Simulation summary

Formula  Space group  System  Method  Result  measured
Sn6EuNa3K  P63/mmc  -  PBE+U  lattice constant a 10.56 Å; lattice constant c 7.195 Å  -
Ni7FeMn6  P4/mmm  -1.5% (001) biaxial strain  DFT-PBE  lattice constant a 2.886 Å; lattice constant c 20.73 Å; density 7.658 g/cm³; mean distance to the nearest neighbour 2.517 Å; shortest distance from Fe to its first shell of neighbours 2.482 Å; longest distance from Fe to its first shell of neighbours 2.482 Å  -
Al2Nb3Ti3C4  P3m1  -  DFT-PBEsol  lattice constant a 3.076 Å; lattice constant c 18.65 Å; density 5.697 g/cm³; mean distance to the nearest neighbour 2.252 Å; shortest distance from Nb to its first shell of neighbours 2.136 Å; longest distance from Nb to its first shell of neighbours 2.142 Å  -
Cu2NiCo  P4mm  -  DFT-PBEsol  lattice constant a 2.476 Å; lattice constant c 7.076 Å; density 9.369 g/cm³; mean distance to the nearest neighbour 2.441 Å  -
CdMgO2  P4/mmm  -  DFT-PBEsol  lattice constant a 3.201 Å; lattice constant c 4.525 Å; density 6.043 g/cm³; mean distance to the nearest neighbour 2.262 Å  -
Zr4CAs4  I4/mmm  pressure: 1 GPa  DFT-PBEsol  lattice constant a 4.627 Å; lattice constant c 21.41 Å; density 4.901 g/cm³; mean distance to the nearest neighbour 2.495 Å; shortest distance from As to its first shell of neighbours 2.580 Å; longest distance from As to its first shell of neighbours 2.822 Å  -
Zn3NiRbF9  P-6c2  -  PBE+U  lattice constant a 7.299 Å; lattice constant c 11.20 Å  -
Ti6IrAu  Pm-3  -  DFT-PBEsol  lattice constant a 4.998 Å; density 8.994 g/cm³; mean distance to the nearest neighbour 2.544 Å; shortest distance from Ti to its first shell of neighbours 2.460 Å; longest distance from Ti to its first shell of neighbours 3.061 Å  -
Nb2O5  Pbam  at 10 GPa  DFT-PBEsol  lattice constant a 6.115 Å; lattice constant b 7.187 Å; lattice constant c 3.689 Å; density 5.444 g/cm³; mean distance to the nearest neighbour 1.925 Å; mean distance from the Nb site to its 6 nearest neighbours 1.956 Å  Nb2O5 (phase not stated) at ambient pressure: density = 4.47 g/cm³ (given as specific gravity)
chalcopyrite silver aluminium diselenide  -  pressure: 1.5 GPa  DFT-PBE  lattice constant a 5.982 Å; lattice constant c 11.00 Å; density 4.940 g/cm³; mean distance to the nearest neighbour 2.468 Å; shortest distance from Al to its first shell of neighbours 2.407 Å; longest distance from Al to its first shell of neighbours 2.407 Å  AgAlSe2 (chalcopyrite, I-42d) at ambient pressure: a = 5.956, c = 10.75 Å, density = 5.07 g/cm³ (X-ray)
Ga2InN3  I-4m2  -2% (001) biaxial strain  DFT-PBEsol  lattice constant a 3.217 Å; lattice constant c 14.39 Å; density 6.609 g/cm³; mean distance to the nearest neighbour 1.978 Å; shortest distance from N to its first shell of neighbours 1.947 Å; longest distance from N to its first shell of neighbours 2.125 Å  -
monoclinic tungstia  P21/c  -  DFT-PBEsol  lattice constant a 7.619 Å; lattice constant b 7.501 Å; lattice constant c 7.699 Å; density 7.000 g/cm³; mean distance to the nearest neighbour 1.809 Å; β of the conventional cell 90.36 °  a = 7.297, b = 7.528, c = 7.68 Å (monoclinic, powder, P21/n setting, XRD Rietveld refinement, on the paper's own axes), density = 7.29 g/cm³ (298 K)